Simulation summary

Ca₃Cu₃Ag [C2/m, monoclinic] was studied in r²SCAN, where its plasma frequency equals 3.87 eV, its root mean square (RMS) electron velocity on the Fermi surface equals 5.16 ×10⁵ m/s, its product of resistivity and mean free path equals 18.6 ×10⁻¹⁶ Ω m², its smallest principal plasma frequency equals 3.33 eV, its maximum plasma frequency equals 4.42 eV and its figure of merit ρλ along the optimal transport axis equals 15.9 ×10⁻¹⁶ Ω m².
Within r²SCAN, Ca₄Cu₅Ge₃ [Cm, monoclinic] is found to have a 3d-projected local density of states at the Fermi level per eV per calcium atom of 0.25, a 3d-projected local density of states at the Fermi level per eV per copper atom of 0.053, a 4s-projected local density of states at the Fermi level per eV per germanium atom of 0.016 and a 4p-projected local density of states at the Fermi level per eV per germanium atom of 0.25.
ordered Zr₀.₅Ti₀.₅Cu₂ [P4/mmm, tetragonal] was studied in r²SCAN, where its unscreened intraband plasma energy equals 2.77 eV, its minimum unscreened plasma energy over polarizations equals 1.79 eV, its lowest volume plasmon energy E_p equals 13.45 eV, its fraction of incident sunlight absorbed by an opaque specimen equals 45 %, its daylight transmission at 10 nm thickness equals 24 % and its hyperbolic bandwidth equals 0.00 eV.
Within r²SCAN, Cu9V4O18Cl2 [P-1] is found to have an atomic volume of 13.4 A^3/atom. In the lab, Cu9V4O18Cl2 (P-1) shows a volume of 13.40 Å³/atom (diffraction).
Within r²SCAN, Ti₆CrGa₅ [Immm, orthorhombic] is found to have a calculated bandgap energy of 0.00 eV.
Within r2SCAN+rVV10, La3SnN [Pm-3m] is found to have a number of electrons in occupied 5d states per La atom of 1.9, an occupied La 5d band centre relative to E_F of -2.06 eV, a number of electrons in occupied 4f states per La atom of 0.2, an occupied La 4f band centre relative to E_F of -2.01 eV, a number of electrons in occupied 5s states per Sn atom of 1.4 and an occupied Sn 5s band centre relative to E_F of -7.29 eV.
Rb₂KAs₂ [C2/c, monoclinic] was studied in r2SCAN+rVV10, where its atomic volume equals 36.3 A^3/atom.
YMgCu₂Ge₂ [P3̄m1, trigonal] was studied in r²SCAN, where its V_zz(Cu) equals 3.26 ×10²¹ V/m², its Cu-site field-gradient asymmetry parameter equals 0.00, its magnitude of the Cu quadrupole coupling constant equals 17.3 MHz, its highest ν_NQR(Cu) equals 8.67 MHz, its V_zz(Ge) equals 7.87 ×10²¹ V/m² and its Ge-site field-gradient asymmetry parameter equals 0.00.
Ba₂SrGa₂Si₂ [Immm, orthorhombic] was studied in r²SCAN, where its intensity reflection coefficient at 450 nm equals 45 %, its intensity reflection coefficient at 550 nm equals 38 %, its intensity reflection coefficient at 633 nm equals 42 % and its intensity reflection coefficient at 650 nm equals 42 %.
Within r²SCAN, Ca₃LaIn₄ [R3̄m, rhombohedral] is found to have an interband contribution to ε_2 at 0.5 eV of 47, an interband contribution to ε_2 at 0.75 eV of 24, an interband contribution to ε_2 at 1 eV of 17, an interband contribution to ε_2 at 1.25 eV of 19, an interband contribution to ε_2 at 1.5 eV of 24 and an interband contribution to ε_2 at 2 eV of 20.
Within r²SCAN, CaIr₃Ge₂ [P6/mmm, hexagonal] is found to have a formation energy from the elements of -0.56 eV per atom.
Tl₂U₃SbO₁₂ [C2/m, monoclinic] was studied in r2SCAN+U, where its formation energy from the elements equals -2.56 eV per atom.
SrU₂S₅ [P2₁/c, monoclinic] was studied in r²SCAN, where its mean Bader effective charge Q_B of Sr equals 1.55 e, its mean Bader effective charge Q_B of U equals 2.13 e and its mean Bader effective charge Q_B of S equals -1.16 e.
TmCd₂ [P6/mmm, hexagonal] was studied in r²SCAN, where its perceptual lightness L* equals 76, its CIE a* equals 8, its b* coordinate in CIELAB colour space equals 8 and its CIE 1976 a,b chroma equals 11.
La₂Pd₄ZnGa₃ [P4̄m2, tetragonal] was studied in r²SCAN, where its plasma frequency equals 4.15 eV, its root mean square (RMS) electron velocity on the Fermi surface equals 4.36 ×10⁵ m/s, its product of resistivity and mean free path equals 13.7 ×10⁻¹⁶ Ω m², its smallest principal plasma frequency equals 2.99 eV, its maximum plasma frequency equals 4.62 eV and its figure of merit ρλ along the optimal transport axis equals 10.7 ×10⁻¹⁶ Ω m².
Within r²SCAN, VPdAu6 [P4/mmm] is found to have a N(E_F) including spin-orbit coupling of 0.61 per eV per atom.
Within r²SCAN, MgAg₆Sn₂ [P4₂/mnm, tetragonal] is found to have a D(E_F) of 0.28 per eV per atom.
Within r²SCAN, CaRh₂B₂ [Fddd, orthorhombic] is found to have a K_0 of 162 GPa.
Ba3SrPa2O9 [C2] was studied in r²SCAN, where its energy separation between the two highest valence bands equals 0.05 eV.
Within r²SCAN, RhCuAg [P4/nmm] is found to have a K_0 of 159 GPa.
Ca₃PuN₄ [P2/c, monoclinic] was studied in r²SCAN, where its n-type DOS effective mass equals 11 m0, its N_c at 300 K equals 9.6e+20 per cm³, its CB1–CB2 separation within the CBM spin channel equals 0.02 eV, its hole effective mass m_h* equals 21 m0, its hole density-of-states effective mass equals 14 m0 and its effective density of states for holes at T = 300 K equals 1.3e+21 per cm³.
Within HSE06, KBa₂WO₆ [P2₁/c, monoclinic] is found to have a maximum absolute site-projected moment within O spheres of 0.27 Bohr magnetons.
BiScMoO₆ [P3̄1c, trigonal] was studied in r²SCAN, where its mean Bader effective charge Q_B of Bi equals 2.12 e, its mean Bader effective charge Q_B of Sc equals 2.10 e, its mean Bader effective charge Q_B of Mo equals 2.86 e and its mean Bader effective charge Q_B of O equals -1.18 e.
orthorhombic perovskite potassium calcium fluoride was studied in r²SCAN, where its shear modulus of elasticity equals 24.2 GPa, its Young modulus equals 62.9 GPa, its Poisson's ratio (μ) equals 0.30, its mass density equals 2.73 g cm⁻³, its bulk modulus −V(∂P/∂V) equals 52.8 GPa and its A^U equals 0.29. Experiment gives KCaF3 (Pnma) a density of 2.67 g/cm³ (single crystal, laser host, lightly Yb-doped).
Fr₂NiH₄ [P4₂/mnm, tetragonal] was studied in r²SCAN, where its atomic volume equals 24.1 A^3/atom.
SrAgBiS₃ [P2₁/m, monoclinic] was studied in r2SCAN+rVV10, where its E_hull equals 41 meV atom⁻¹, its atomization energy per atom equals 3.83 eV per atom, its mass density equals 5.69 g cm⁻³ and its formation energy with SOC equals -0.956 eV per atom.
K₃Na₂ZnF₉ [P3̄m1, trigonal] was studied in r²SCAN, where its d_NN(Zn–F) equals 1.91 angstrom, its d_NN(Na–F) equals 2.17 angstrom and its d_NN(K–F) equals 2.87 angstrom.
Within HSE06, BaMn₂(PO₄)₂ [R3̄, rhombohedral] is found to have a maximum absolute site-projected moment within Mn spheres of 4.23 Bohr magnetons.
Within r2SCAN+rVV10, C13H12F3N5 [P-1] is found to have a number of electrons in occupied 2p states per F atom of 5.1 and a DOS-weighted average of E − E_VBM over occupied F 2p states of -6.24 eV.
Within r2SCAN+U, MgNiP₂O₇ [P1̄, triclinic] is found to have an antiferromagnetic-to-paramagnetic transition temperature of 3.2 K, a T_MF of 12 K, a Weiss constant θ of 3.3 K, a bandwidth of spin-wave excitations of 5.2 meV, a maximum magnon propagation speed of 1.1 km/s and a slowest spin-wave velocity v_sw of 0.15 km/s.
Within r²SCAN, KY₂CuS₄ [Cmcm, orthorhombic] is found to have a DOS-weighted average of E − E_VBM over occupied S 3p states of -2.97 eV.
Gd₂Cu₂In [P4/mbm, tetragonal] was studied in r²SCAN, where its Bader volume averaged over Gd sites equals 18.9 Å^3, its Bader volume averaged over Cu sites equals 20.6 Å^3 and its Bader volume averaged over In sites equals 29.1 Å^3.